## tetragonal Ca₂ZrPt₃Ge₄ in P4̄m2, neutral Pt vacancy defect (VPt) (5-fold site), 30 atoms per supercell, pure elements as reference
HSE06 hybrid DFT results
remark: doubtful: it includes the strain energy of another functional's geometry
formation energy: 2.17 eV

## tetragonal Mg₅In₂Ga in I4/mmm
r2SCAN+SOC results
calculated band gap: 0.00 eV

## monoclinic W₄Se₇S in Cm
GFN1-xTB (tight binding) results
hole mass (harmonic mean over directions): 1.174 m_e

## SrMgPdGe2 in I-4m2, (100) surface, 6.4 Å film
MACE-MPA-0 (machine-learned potential) results
surface energy: 0.88 J/m²

## GaNbO4 in P2/c
GW (G₀W₀@r2SCAN) results
calculated widest gap near the Fermi level: 4.819 eV
calculated gap between filled and empty levels: 4.819 eV

## tetragonal Mg₂Zn₂S₃Se in P4/mmm
WC results
density of states within about 0.4 eV of the Fermi level: 0.175 states/eV per atom

## monoclinic CrPd₂Au₆ in C2/m, (010) facet, 4.0 Å thick
HSE06 hybrid DFT results
remark: not the ground state; doubtful: it includes the strain energy of another functional's geometry
surface energy: 1.19 J/m²

## rhombohedral K₃InCl₆ in R3̄
r2SCAN meta-GGA results
lattice constant a: 7.749 Å
lattice constant c: 17.82 Å

## tetragonal LaAg₃Al in I4mm, Ge on the Al site (GeAl), substitution level 1/5
r2SCAN meta-GGA results
density of states within about 0.4 eV of the Fermi level: 0.601 states/eV per atom

## monoclinic Ga₂PSb in Cm, (010) facet, 4.1 Å thick
HSE06 hybrid DFT results
electron affinity: 3.49 eV

## Sr6IrRh in Amm2, neutral Sr vacancy (site 1 of 4), 24-atom cell
mTASK results
density of states within about 0.4 eV of the Fermi level: 0.532 states/eV per atom

## tetragonal BaAuZn₂Si in I4mm
DFT (PBEsol) results
density of states within about 0.4 eV of the Fermi level: 0.386 states/eV per atom

## orthorhombic V₃Cr₂W₃ in Fmmm
r2SCAN meta-GGA results
volume: 13.8 Å³ per atom

## B1 ZnSe
DFT (PBEsol) results
volume: 18.3 Å³ per atom
measured: ZnSe (F-43m): volume 22.55 Å³/atom (diffraction)

## trigonal CsFeGaF₆ in P312, neutral interstitial Ga (Gaᵢ), 27-atom host supercell
r2SCAN meta-GGA results
largest shift of a host atom: 0.359 Å

## orthorhombic LaScO₃, Cd on the Sc site (CdSc), substitution level 1/8
r2SCAN meta-GGA results
substitution energy: 8.54 eV